DFT results

Compound & Space group & expt. & Theory & Remark & Result \\
\hline
CuAl & Cm & - & r²SCAN & metallic, and in good metals electrons carry most of the heat & electronic contribution to the thermal conductivity at 300 K (Wiedemann–Franz law) 87 W/m-K; Pugh's ductility index (B/G) 2.48; longitudinal wave velocity 5.86 km s⁻¹; transverse speed of sound 3.00 km s⁻¹; average sound velocity 3.36 km s⁻¹; Debye temperature 424 K; minimum lattice thermal conductivity κ_min 1.2 W/m-K \\
LaPd₅ & P6/mmm & - & r²SCAN & metallic, and in good metals electrons carry most of the heat & electronic contribution to the thermal conductivity at 300 K (Wiedemann–Franz law) 15 W/m-K; Pugh's ductility index (B/G) 3.01; longitudinal wave velocity 4.47 km s⁻¹; transverse speed of sound 2.15 km s⁻¹; average sound velocity 2.41 km s⁻¹; Debye temperature 272 K; minimum lattice thermal conductivity κ_min 0.70 W/m-K \\
Au₃In & I4/mmm & - & r²SCAN & metallic, and in good metals electrons carry most of the heat & electronic contribution to the thermal conductivity at 300 K (Wiedemann–Franz law) 61 W/m-K; Pugh's ductility index (B/G) 7.12; longitudinal wave velocity 3.09 km s⁻¹; transverse speed of sound 1.06 km s⁻¹; average sound velocity 1.21 km s⁻¹; Debye temperature 136 K; minimum lattice thermal conductivity κ_min 0.42 W/m-K \\
EuCuGa₃ & I4mm & - & r²SCAN & metallic, and in good metals electrons carry most of the heat & κ_e at 300 K (Wiedemann–Franz, PBEsol) 39 W/m-K; Pugh's ductility index (B/G) 1.75; longitudinal wave velocity 4.16 km s⁻¹; transverse speed of sound 2.37 km s⁻¹; average sound velocity 2.63 km s⁻¹; Debye temperature 295 K; minimum lattice thermal conductivity κ_min 0.70 W/m-K \\
ordered W₀.₇₅Mo₀.₂₅ & P4/mmm & - & r²SCAN & metallic, and in good metals electrons carry most of the heat & electronic contribution to the thermal conductivity at 300 K (Wiedemann–Franz law) 130 W/m-K; Pugh's ductility index (B/G) 2.05; longitudinal wave velocity 5.48 km s⁻¹; transverse speed of sound 2.98 km s⁻¹; average sound velocity 3.32 km s⁻¹; Debye temperature 394 K; minimum lattice thermal conductivity κ_min 1.0 W/m-K \\
CaCd2 & P63/mmc & - & r²SCAN & metallic, and in good metals electrons carry most of the heat & electronic contribution to the thermal conductivity at 300 K (Wiedemann–Franz law) 38 W/m-K; Pugh's ductility index (B/G) 1.67; longitudinal wave velocity 3.77 km s⁻¹; transverse speed of sound 2.17 km s⁻¹; average sound velocity 2.41 km s⁻¹; Debye temperature 246 K; minimum lattice thermal conductivity κ_min 0.53 W/m-K \\
ZnIn2 & I4/mcm & - & r²SCAN & metallic, and in good metals electrons carry most of the heat & electronic contribution to the thermal conductivity at 300 K (Wiedemann–Franz law) 58 W/m-K; Pugh's ductility index (B/G) 5.12; longitudinal wave velocity 2.92 km s⁻¹; transverse speed of sound 1.15 km s⁻¹; average sound velocity 1.30 km s⁻¹; Debye temperature 138 K; minimum lattice thermal conductivity κ_min 0.37 W/m-K \\
MgPtAgIn & F4̄3m & - & r²SCAN & metallic, and in good metals electrons carry most of the heat & electronic contribution to the thermal conductivity at 300 K (Wiedemann–Franz law) 97 W/m-K; Pugh's ductility index (B/G) 3.58; longitudinal wave velocity 3.89 km s⁻¹; transverse speed of sound 1.75 km s⁻¹; average sound velocity 1.98 km s⁻¹; Debye temperature 227 K; minimum lattice thermal conductivity κ_min 0.61 W/m-K \\
TiNb₂Si₆ & C222 & - & r²SCAN & metallic, and in good metals electrons carry most of the heat & electronic contribution to the thermal conductivity at 300 K (Wiedemann–Franz law) 45 W/m-K; Pugh's ductility index (B/G) 1.19; longitudinal wave velocity 8.42 km s⁻¹; transverse speed of sound 5.30 km s⁻¹; average sound velocity 5.83 km s⁻¹; Debye temperature 714 K; minimum lattice thermal conductivity κ_min 1.8 W/m-K \\
Ti₃TaN₄ & Pm3̄m & - & r²SCAN & metallic, and in good metals electrons carry most of the heat & electronic contribution to the thermal conductivity at 300 K (Wiedemann–Franz law) 31 W/m-K; Pugh's ductility index (B/G) 1.61; longitudinal wave velocity 8.43 km s⁻¹; transverse speed of sound 4.91 km s⁻¹; average sound velocity 5.45 km s⁻¹; Debye temperature 758 K; minimum lattice thermal conductivity κ_min 2.2 W/m-K \\
CsCl-type YTl & - & - & r²SCAN & metallic, and in good metals electrons carry most of the heat & electronic contribution to the thermal conductivity at 300 K (Wiedemann–Franz law) 21 W/m-K; Pugh's ductility index (B/G) 2.92; longitudinal wave velocity 3.13 km s⁻¹; transverse speed of sound 1.52 km s⁻¹; average sound velocity 1.71 km s⁻¹; Debye temperature 169 K; minimum lattice thermal conductivity κ_min 0.38 W/m-K \\
ErRh₂Si₂ & I4/mmm & - & r²SCAN & metallic, and in good metals electrons carry most of the heat & electronic contribution to the thermal conductivity at 300 K (Wiedemann–Franz law) 40 W/m-K; Pugh's ductility index (B/G) 1.78; longitudinal wave velocity 5.79 km s⁻¹; transverse speed of sound 3.29 km s⁻¹; average sound velocity 3.65 km s⁻¹; Debye temperature 432 K; minimum lattice thermal conductivity κ_min 1.1 W/m-K \\
CsCl-type LiPd & Pm3̄m & - & r²SCAN & metallic, and in good metals electrons carry most of the heat & electronic contribution to the thermal conductivity at 300 K (Wiedemann–Franz law) 270 W/m-K; Pugh's ductility index (B/G) 2.60; longitudinal wave velocity 4.13 km s⁻¹; transverse speed of sound 2.08 km s⁻¹; average sound velocity 2.34 km s⁻¹; Debye temperature 296 K; minimum lattice thermal conductivity κ_min 0.84 W/m-K \\
TiAuZn₄ & P6/mmm & - & r²SCAN & metallic, and in good metals electrons carry most of the heat & electronic contribution to the thermal conductivity at 300 K (Wiedemann–Franz law) 32 W/m-K; Pugh's ductility index (B/G) 2.48; longitudinal wave velocity 4.40 km s⁻¹; transverse speed of sound 2.25 km s⁻¹; average sound velocity 2.52 km s⁻¹; Debye temperature 305 K; minimum lattice thermal conductivity κ_min 0.81 W/m-K \\
LaYMgAl & F4̄3m & - & r²SCAN & metallic, and in good metals electrons carry most of the heat & electronic contribution to the thermal conductivity at 300 K (Wiedemann–Franz law) 12 W/m-K; Pugh's ductility index (B/G) 1.45; longitudinal wave velocity 4.69 km s⁻¹; transverse speed of sound 2.81 km s⁻¹; average sound velocity 3.11 km s⁻¹; Debye temperature 308 K; minimum lattice thermal conductivity κ_min 0.64 W/m-K \\
ScCoC₂ & Amm2 & - & r²SCAN & metallic, and in good metals electrons carry most of the heat & κ_e at 300 K (Wiedemann–Franz, PBEsol) 24 W/m-K; Pugh's ductility index (B/G) 1.87; longitudinal wave velocity 8.07 km s⁻¹; transverse speed of sound 4.51 km s⁻¹; average sound velocity 5.02 km s⁻¹; Debye temperature 684 K; minimum lattice thermal conductivity κ_min 2.0 W/m-K \\
BiPtSe & P2₁3 & - & r²SCAN & metallic, and in good metals electrons carry most of the heat & electronic contribution to the thermal conductivity at 300 K (Wiedemann–Franz law) 16 W/m-K; Pugh's ductility index (B/G) 2.83; longitudinal wave velocity 3.56 km s⁻¹; transverse speed of sound 1.75 km s⁻¹; average sound velocity 1.96 km s⁻¹; Debye temperature 205 K; minimum lattice thermal conductivity κ_min 0.49 W/m-K \\
Ir2CuZn5 & I4/mmm & - & r²SCAN & metallic, and in good metals electrons carry most of the heat & electronic contribution to the thermal conductivity at 300 K (Wiedemann–Franz law) 45 W/m-K; Pugh's ductility index (B/G) 2.57; longitudinal wave velocity 4.70 km s⁻¹; transverse speed of sound 2.38 km s⁻¹; average sound velocity 2.67 km s⁻¹; Debye temperature 335 K; minimum lattice thermal conductivity κ_min 0.94 W/m-K \\
PtAg5 & P-62m & - & r²SCAN & metallic, and in good metals electrons carry most of the heat & electronic contribution to the thermal conductivity at 300 K (Wiedemann–Franz law) 260 W/m-K; Pugh's ductility index (B/G) 3.49; longitudinal wave velocity 3.77 km s⁻¹; transverse speed of sound 1.71 km s⁻¹; average sound velocity 1.93 km s⁻¹; Debye temperature 224 K; minimum lattice thermal conductivity κ_min 0.61 W/m-K \\
SrMgGa₄ & P6/mmm & - & r²SCAN & metallic, and in good metals electrons carry most of the heat & electronic contribution to the thermal conductivity at 300 K (Wiedemann–Franz law) 27 W/m-K; Pugh's ductility index (B/G) 3.08; longitudinal wave velocity 3.75 km s⁻¹; transverse speed of sound 1.78 km s⁻¹; average sound velocity 2.00 km s⁻¹; Debye temperature 216 K; minimum lattice thermal conductivity κ_min 0.53 W/m-K \\
Ca₂AuGa₃ & Cm & - & r²SCAN & metallic, and in good metals electrons carry most of the heat & electronic contribution to the thermal conductivity at 300 K (Wiedemann–Franz law) 23 W/m-K; Pugh's ductility index (B/G) 1.68; longitudinal wave velocity 4.22 km s⁻¹; transverse speed of sound 2.43 km s⁻¹; average sound velocity 2.70 km s⁻¹; Debye temperature 291 K; minimum lattice thermal conductivity κ_min 0.66 W/m-K \\
Zr₆O₂N & Pnnm & - & r²SCAN & metallic, and in good metals electrons carry most of the heat & electronic contribution to the thermal conductivity at 300 K (Wiedemann–Franz law) 11 W/m-K; Pugh's ductility index (B/G) 1.61; longitudinal wave velocity 6.70 km s⁻¹; transverse speed of sound 3.90 km s⁻¹; average sound velocity 4.33 km s⁻¹; Debye temperature 511 K; minimum lattice thermal conductivity κ_min 1.3 W/m-K \\
Pd₂Au₂Al & I4/mmm & - & r²SCAN & metallic, and in good metals electrons carry most of the heat & electronic contribution to the thermal conductivity at 300 K (Wiedemann–Franz law) 110 W/m-K; Pugh's ductility index (B/G) 4.15; longitudinal wave velocity 3.99 km s⁻¹; transverse speed of sound 1.70 km s⁻¹; average sound velocity 1.93 km s⁻¹; Debye temperature 230 K; minimum lattice thermal conductivity κ_min 0.66 W/m-K \\
Ru₇B₃ & P6₃mc & Debye temperature 470.2 K (polycrystal, calorimetric, T^3 term of low-temperature specific heat) & r²SCAN & metallic, and in good metals electrons carry most of the heat & electronic contribution to the thermal conductivity at 300 K (Wiedemann–Franz law) 5.3 W/m-K; Pugh's ductility index (B/G) 2.70; longitudinal wave velocity 6.57 km s⁻¹; transverse speed of sound 3.27 km s⁻¹; average sound velocity 3.67 km s⁻¹; Debye temperature 486 K; minimum lattice thermal conductivity κ_min 1.4 W/m-K \\